Simulation summary

Task: estimate the r2SCAN result for Hf$_{6}$CoSi$_{3}$ (Immm, orthorhombic).
Answer: volume 17.8 Å³ per atom

Task: estimate the r2SCAN result for CaMgCoH$_{5}$ (P4/nmm, tetragonal).
Answer: volume 9.3 Å³ per atom

Task: estimate the r2SCAN+U result for Mn$_{2}$FeCrO$_{6}$ (Ibca, orthorhombic).
Answer: volume 10.4 Å³ per atom

Task: estimate the r2SCAN result for LiAlSiO$_{4}$ (Pna2$_{1}$, orthorhombic).
Answer: volume 15.3 Å³ per atom
Experiment gives LiAlSiO4 (Pc) a volume of 11.67 Å³/atom (diffraction).

Q: What does r2SCAN give for Na$_{2}$Ga$_{4}$O$_{7}$ (P-3, trigonal)?
A: The volume is 11.5 Å³ per atom.

Q: What does r2SCAN+rVV10 give for rubidium triiodide (Pnma, orthorhombic)?
A: The volume is 42.8 Å³ per atom.

Q: What does r2SCAN give for lithium sodium carbonate (P-62m, hexagonal)?
A: The volume is 11.0 Å³ per atom.
Experimentally, NaLiCO3 (P1) has a volume of 10.78 Å³/atom (295 K, diffraction).

Q: What does r2SCAN+rVV10 give for ClF3 (P1)?
A: The volume is 15.4 Å³ per atom.
In experiments on ClF3 (P21/c), the volume is 16.09 Å³/atom (diffraction).

Q: What does PBE give for Ta$_{7}$Re$_{3}$Ni$_{6}$B$_{2}$ (Amm2, orthorhombic)?
A: The volume is 13.6 Å³ per atom.

Task: estimate the r2SCAN result for RbRu$_{2}$GeAs (I4mm, tetragonal).
Answer: volume 23.2 Å³ per atom

Task: estimate the rev-vdW-DF2 result for AgCO$_{3}$ (Ama2, orthorhombic).
Answer: volume 14.9 Å³ per atom

Q: What does r2SCAN+D4 give for silver iodide (P-3m1, trigonal)?
A: The volume is 32.5 Å³ per atom.
As measured, AgI (P6mm) has a volume of 34.45 Å³/atom (diffraction).